formula  symmetry  case  method  remark  result  observed
Ni2CuAuSn8  I4/mmm  -  PET-OMat-S (machine-learned potential)  -  compression modulus 70 GPa  -
CaMgAgY  F-43m  -  HSE06 hybrid DFT  without LO-TO splitting  maximum zone-center phonon frequency (no LO-TO splitting) 220 cm⁻¹  -
MoRhCu2  P4/mmm  -  SG4  -  ΔHf 0.26 eV per atom  -
ordered In0.8Al0.2P  R3m  -  DFT (PBEsol)  without LO-TO splitting  maximum zone-center phonon frequency (no LO-TO splitting) 431 cm⁻¹  -
Hf3Se4Te2  C2/m  -1.5% (100) biaxial strain  HSE06+D3(BJ)  -  computed energy gap 0.00 eV  -
NiB  Cmcm  -4.5% uniaxial strain along [010], other dimensions held  TM  -  density of states N(E) averaged over approximately EF ± 0.2 eV 0.275 states/eV per atom; average Fermi velocity 4.598 10⁵ m/s; strain energy 30.50 meV atom⁻¹; axial stress under uniaxial loading (tensile positive) -28.77 GPa  -
Ag2PbS2Te  Imm2  -  DFT-LDA  doubtful: it includes the strain energy of another functional's geometry  ΔHf -0.06 eV per atom  -
LiBiTi2O6  P4mm  -  DFT (PBEsol)  -  softest optical mode frequency at q = 0 (negative if unstable) 56.44 cm⁻¹; mean electronic dielectric constant ε∞ 5.434; n∞ (orientational average) 2.331; birefringence (ne − no) -0.061  -
fluorite-type NiSi2  -  -  r2SCAN meta-GGA  -  density of states N(E) averaged over approximately EF ± 0.2 eV 0.272 states/eV per atom; average Fermi velocity 6.645 10⁵ m/s; directionally averaged bare plasma frequency 5.316 eV; ρ0λ averaged over transport directions 13.96 10⁻¹⁶ Ω m²  plasma energy = 4.6 eV
AuAs  P-3m1  -  PET-OMat-S (machine-learned potential)  -  mean atomic volume 22.2 A^3/atom  -
AgAl3  Pmmm  -  DFT (PBEsol)  -  compression modulus 92 GPa  -
Rb4AuI2Cl  P2/m  on the lattice of Cs4AuI2Cl  r2SCAN meta-GGA  -  nearest-neighbor distance averaged over all atoms 3.663 Å; mean Rb-site bond distance (CN = 6) 3.731 Å  -
HfTaNbC2  Imm2  +2% biaxial (001) strain at constant perpendicular cell length  r2SCAN meta-GGA  -  nearest-neighbor distance averaged over all atoms 2.214 Å; minimum distance from Ta to its nearest neighbors 2.184 Å; maximum first-shell bond length around tantalum 2.229 Å  -
CdSnAsSb  R3m  -  optB88-vdW  -  mean atomic volume 32.5 A^3/atom  -
SrPdAl3  I4mm  -  LAK  doubtful: it includes the strain energy of another functional's geometry  ΔHf -0.50 eV per atom  -
RbAuS  Cmcm  at the lattice parameters of KAuS  HSE06 hybrid DFT  doubtful: it relaxed to a cell whose proportions differ from the given one's by over 8%  computed energy gap 3.07 eV  -
Mg2SeTe  R-3m  -  r2SCAN meta-GGA  -  mean atomic volume 23.3 A^3/atom  -
TiTaNbAl9  Fmm2  -  r2SCAN meta-GGA  -  ΔHf -0.43 eV per atom  -
ZrNbMo  I4mm  -  r2SCAN+rVV10  -  mean atomic volume 18.6 A^3/atom  -
VRuPtAu  Pmmm  +1.5% (100) biaxial strain  r2SCAN meta-GGA  doubtful  mean atomic volume 15.1 A^3/atom  -
TiPd7  Fm-3m  -  DFT (PBEsol)  -  compression modulus 205 GPa  -
KSnHI2  P21/m  -  rVV10  -  compression modulus 13 GPa  -
V8Rh  I4/mmm  [001] axis strained uniaxially by +1.2%  PET-OMat-S (machine-learned potential)  -  mean atomic volume 13.5 A^3/atom  -
Al2BP3  P3m1  at 3 GPa  r2SCAN meta-GGA  -  mean atomic volume 17.1 A^3/atom  -
NiWO4  P2/c  -  SevenNet-0 (machine-learned potential)  not the ground state; without LO-TO splitting  maximum zone-center phonon frequency (no LO-TO splitting) 823 cm⁻¹  highest zone-centre phonon = 892 cm⁻¹ (monoclinic wolframite, single crystal, 300 K, polarized Raman scattering)
CaAs2N4  Cc  -  DFT (PBEsol)  doubtful  hole eff. mass (directional harmonic avg.) 1.331 m_e  -
ZnAl2O4 spinel  Fd-3m  -  SCAN+rVV10  -  computed energy gap 4.74 eV  -
RbNa2SbO4  I-42m  +1% biaxial strain in the (001) plane  DFT (PBEsol)  -  strain energy 0.773 meV atom⁻¹; mean biaxial stress (tension positive) 0.810 GPa  -
In2SeI4  I4/mmm  -  LAK  -  mean atomic volume 45.1 A^3/atom  -
Ta2Ga  I4/mmm  -  r2SCAN meta-GGA  -  volumetric mass density 14.07 g/cc; nearest-neighbor distance averaged over all atoms 2.813 Å; a-axis length 3.412 Å; lattice parameter c 8.751 Å; mean Ta-site bond distance (CN = 14) 3.004 Å  -
Na2MgSiSe4  I-42m  -  vdW-DF2  -  softest optical mode frequency at q = 0 (negative if unstable) 79.29 cm⁻¹  -
Mo6RuAl  Pm-3  -  r2SCAN+SOC  doubtful: the average over energy may be far from the value at the Fermi level itself, and can even change the other way  density of states N(E) averaged over approximately EF ± 0.2 eV 1.172 states/eV per atom  -